YNiTiS5 [P3] by r2SCAN+rVV10 => maximum local magnetic moment 0.66 μ_B, net magnetization 0.00 T, unsigned degree of spin polarisation at E$_F$ 0.00 %, magnetic energy difference ΔE = E$_{other}$ − E$_{FM}$ (lowest-energy other order) -20 meV per magnetic atom
LiPt$_2$ScO$_6$ [Cmmm] by r2SCAN => ΔH$_f$ -1.64 eV per atom
TiFe$_3$As$_4$ [Pm] by r2SCAN => magnetic moment 0.00 μB/atom
Zr$_3$W$_2$N$_3$ [P4/nmm] by r2SCAN => ΔH$_f$ -1.44 eV per atom
AgCuGa$_2$Se$_4$ [I$\bar{4}$], (121) surface plane by r2SCAN => surface energy 0.49 J/m²
CoPtGa$_2$O$_6$ [Pbam] by r2SCAN+U => ΔH$_f$ -1.57 eV per atom
Ba$_3$YWAs$_5$ [C2/c] by r2SCAN => V/N 31.5 Å3/atom
Mn$_4$Os$_2$Zn$_2$C [P4/mmm] by r2SCAN with spin-orbit coupling in second variation => r2SCAN m$_{orb}$ at the site with the largest local moment 0.003 μ_B
ScHf2N [Immm] by r2SCAN => magnetic moment 0.00 μB/atom
Sr3ScMoO6 [R-3c] by r2SCAN => ΔH$_f$ -2.96 eV per atom
MnNiSi$_2$ [P2$_1$] by r2SCAN => density ρ 6.26 g/cc, energy relative to the most stable decomposition products 29 meV per atom, cohesive energy E$_c$ 4.69 eV per atom, DOS(E$_F$) 0.18 per eV per atom
Y$_2$FeNi$_2$ [Cmce] by r2SCAN => density ρ 6.41 g/cc, energy relative to the most stable decomposition products 28 meV per atom, cohesive energy E$_c$ 4.71 eV per atom, DOS(E$_F$) 0.48 per eV per atom
Cu$_2$ZnO$_2$ [Pca2$_1$] by r2SCAN => density ρ 6.12 g/cc, energy relative to the most stable decomposition products 49 meV per atom, cohesive energy E$_c$ 3.90 eV per atom, DOS(E$_F$) 0.03 per eV per atom
Cu$_3$PSe$_2$S$_2$ [Pmn2$_1$], (110) surface plane by r2SCAN+rVV10 => surface energy 0.36 J/m²
Li$_2$Ba$_2$O$_3$ [I4/mmm] by derived from G₀W₀@HSE06 => G0W0 correction to the HSE06 band gap 1.01 eV
Li$_4$Hg$_2$O$_3$ [P4/mmm], (100) surface plane by r2SCAN => surface energy 0.46 J/m²
Ca2RuTcO6 [P21/c], (011) surface by r2SCAN => surface energy 1.46 J/m²
YPtCrO$_5$ [Pbam] by r2SCAN+U => V/N 11.4 Å3/atom
Cu$_3$Fe$_8$GeO$_{16}$ [P$\bar{4}$m2] by r2SCAN+U => shear elastic modulus 59 GPa, tensile modulus 157 GPa
Al$_2$IrO$_5$ [C2/c] by r2SCAN => ΔH$_f$ -2.40 eV per atom
LaInO$_3$ [Pnma] by r2SCAN => V/N 15.7 Å3/atom [experiment: volume = 13.97 Å³/atom (295 K, diffraction)]
BiGeS$_4$ [C2/m] by PET-MAD, harmonic, on a structure that the potential relaxed and DFT didn't => minimum optical mode frequency at Γ from a machine-learning force field (MLFF, imaginary modes negative) 21 cm^-1, MLIP highest zone-center phonon frequency without the non-analytical correction 472 cm^-1, lowest phonon frequency at cell-doubling wavevectors from a machine-learning potential (negative if imaginary) -26 cm^-1, largest imaginary phonon frequency from a machine-learning potential (given as negative, 0 if none) -26 cm^-1, maximum phonon frequency (machine-learning potential) 482 cm^-1
FeAlO$_3$ [R3c] by r2SCAN => calculated bandgap 1.85 eV
Na$_2$MgSc$_2$Te$_5$ [P3m1] by r2SCAN => calculated bandgap 0.79 eV